Calculated properties

ordered Sn₀.₅GeSi₃.₅C [Cm] was studied in LAK (remark: doubtful: it includes the strain energy of another functional's geometry), where its E_mix (ref. Ge₃Si₇C₂ and Sn₃Si₇C₂, both Cm) equals 2.244 meV per atom.
P substituting for S in AgCuS [Pnma] (1 in 8) was studied in r2SCAN, where its energy of substitution equals 0.60 eV.
Within PBEsol, a neutral Cu interstitial in wurtzite GaN [P63mc] (36-atom cell, Ga-rich) is found to have a defect formation energy of 5.65 eV.
corundum V2O3 [R-3c] was studied in PBEsol, where its largest atomic spin magnetic moment equals 0.802 μ_B. Experimentally, it has an ordered moment of 1.2 μB (for V).
ordered Mg₁.₅Zn₀.₅In [P6̄2m] was studied in r2SCAN, where its C33 equals 92.82 GPa, its C44 equals 9.35 GPa, its VRH Poisson's ratio equals 0.372, its speed of sound (longitudinal, polycrystalline) equals 3.697 km/s, its aggregate shear-wave velocity V_S equals 1.668 km/s and its Θ_D (elastic) equals 200.7 K.
CrB-type calcium monosilicide was studied in r2SCAN (remark: doubtful), where its avg. Fermi velocity v_F equals 3.671 10⁵ m/s.
Within PBEsol, a neutral oxygen interstitial (Oᵢ) in MgTiTa₂O₈ [P2] (24 atoms per supercell, pure elements as reference) is found to have a defect formation energy of 1.71 eV.
ordered In₀.₅Ga₀.₅P₀.₅As₀.₅(010) surface [Cm] (film thickness 10.2 Å) was studied in HSE06@PBE, where its ionization potential equals 5.45 eV.
Within PBEsol, alpha-lead(II) fluoride(001) surface (film thickness 3.8 Å) is found to have an electron affinity χ of 2.30 eV.
ordered In₀.₂₅Ga₀.₇₅P₀.₂₅As₀.₇₅ [Pm] was studied in LDA, where its unit cell dimension a equals 6.944 Å, its b lattice parameter equals 3.997 Å, its lattice parameter c equals 6.956 Å, its mass density equals 5.290 g/cc, its nearest-neighbor distance averaged over all atoms equals 2.414 Å and its average distance from In to its 4 nearest neighbors equals 2.539 Å.
Within MACE-MPA-0+D3(BJ) (machine-learned potential), ordered Si₀.₇₅Ge₀.₂₅O₂ [P3m1] (remark: doubtful: the cell and its end members may not have kept one structure) is found to have an E_mix (ref. SiO₂ and GeO₂, both P63/mmc) of 10.00 meV per atom.
The (100) surface of Li₃PS₄ (lithium thiophosphate) [I4̄2m] (film thickness 5.5 Å) was studied in PW91, where its calculated lowest direct band-gap energy E_dir equals 2.732 eV.
Within PBEsol, the (100) surface of Ni2GeSi [Pmn21] (8.4 Å film) is found to have a mean density of states in a window of roughly ±0.2 eV centred on E_F of 0.469 states/eV per atom.
Within PBEsol, rhombohedral BiAlO₃(112̄0) surface [R3c] (film thickness 8.1 Å) is found to have an electron affinity χ of 2.47 eV.
A neutral zinc vacancy (VZn) (site 3 of 4) in MgCdZn₄O₆ [P3m1] (cell size N_atoms = 36) was studied in PBEsol (remark: doubtful: the moment doesn't fit the electron count, so bands are partly filled on this k-mesh), where its cell spin magnetic moment equals 0.932 μ_B and its largest atomic spin magnetic moment equals 0.188 μ_B.
Na₂LiF₃(101̄0) surface [P3̄m1] (film thickness 5.5 Å) was studied in WC, where its ionization potential equals 7.17 eV.
Within PBE, HfZr [P-6m2] is found to have a unit cell dimension a of 3.218 Å, a lattice parameter c of 5.124 Å, a mass density of 9.749 g/cc, a nearest-neighbor distance averaged over all atoms of 3.165 Å and a shortest nearest-neighbor distance of 3.165 Å.
A two-dimensional crystal of InSbSeTe₂ [R3m] (layer count 1) was studied in r²SCAN+D3(BJ), where its electron affinity χ equals 4.90 eV.
Within MACE-MPA-0 (machine-learned potential), the (100) surface of MgSiO₃ (magnesium metasilicate) [C2/m] (film thickness 10.4 Å) is found to have a surface energy of 0.86 J m-2.
Mg₂Zn₄S₃Te₃(010) surface [Cm] (film thickness 18.5 Å) was studied in HSE06@PBE, where its ionization potential equals 5.76 eV.
Al₂CS [R3m] was studied in PW91, where its calculated largest gap near E_F equals 0.947 eV and its calculated HOMO-LUMO gap equals 0.947 eV.
Within PBE+D3(BJ), a two-dimensional crystal of ordered W₀.₅Mo₀.₅VO₅ [P4̄] (2L) is found to have an ionization potential of 5.86 eV.
Ru₂Al₃(001) surface [I4/mmm] (film thickness 7.2 Å) was studied in PBE, where its WF equals 3.38 eV.
A two-dimensional crystal of alpha-bismuth(III) selenide (layer count 1) was studied in PBE+D3(BJ), where its nearest-neighbor distance averaged over all atoms equals 2.901 Å, its thickness d from the bottommost to the topmost atom equals 7.051 Å and its unit cell dimension a equals 4.120 Å.
A two-dimensional crystal of ordered GaSe₀.₅S₀.₅ was studied in PBE (remark: doubtful), where its ionization potential equals 5.90 eV.
Within optB88-vdW, titanium-site molybdenum (MoTi) in TiNbH₄ [R3̄m] (substituted fraction x = 1/4) is found to have a mean density of states in a window of roughly ±0.4 eV centred on E_F of 0.377 states/eV per atom.
Within PET-MAD-S 1.6 (machine-learned potential), a neutral molybdenum vacancy (VMo) (site 1 of 2) in Ta₂Mo₂CN₃ [P3m1] (32 atoms per supercell, pure elements as reference) is found to have a defect formation energy of 0.95 eV.
Within PBEsol, Cu₃Zn [Pmmm] is found to have a unit cell dimension a of 2.582 Å, a b lattice parameter of 3.593 Å, a lattice parameter c of 5.105 Å, a mass density of 8.977 g/cc, a nearest-neighbor distance averaged over all atoms of 2.528 Å and a shortest nearest-neighbor distance of 2.508 Å.
The (0001) surface of C40 TaSi2 [P6422] (10.9 Å film) was studied in PBEsol, where its WF equals 4.25 eV. When TaSi2 (P6222) is measured, the work function is 4.71 eV (298 K).
LiCoF₄ [P2₁/c] was studied in r2SCAN (remark: not the ground state), where its largest atomic spin magnetic moment equals 3.054 μ_B. In experiments on LiCoF4 (P21/c), the ordered moment is 3.62 μB (for Co, at 2 K, by neutron diffraction, on a powder).
ordered Sc₀.₇₅In₀.₂₅N [R3̄m] was studied in LDA, where its calculated lowest direct band-gap energy E_dir equals 1.571 eV.
A neutral aluminum vacancy (VAl) (4-fold site) in SrAl₄ [I4/mmm] (supercell of 25 atoms, under strontium-rich conditions) was studied in PBE, where its defect formation energy equals 0.75 eV.